Simulation summary

Ti2SiGeO8 [Immm, orthorhombic], under biaxial strain of +1% in the (001) plane; rigid-ion Morse (force field); energy relative to the unstrained cell: 3.677 meV/atom; mean in-plane stress, positive in tension: 6.000 GPa
iron(III) sulfide [R-3c, rhombohedral], under biaxial strain of -0.8% in the (0001) plane; CHGNet 0.3.0 (machine-learned potential) (remark: doubtful: it relaxed to a cell whose proportions differ from the given one's by over 8%); volume: 13.8 Å³/atom
vanadium oxytrifluoride [P21/c, monoclinic]; PBE+D3(BJ); volume: 13.9 Å³/atom; vs experiment: volume = 13.02 Å³/atom (183 K, diffraction)
SnGe3O8 [Cmmm]; GLLB-SC; hole mass (harmonic mean over directions): 2.182 m_e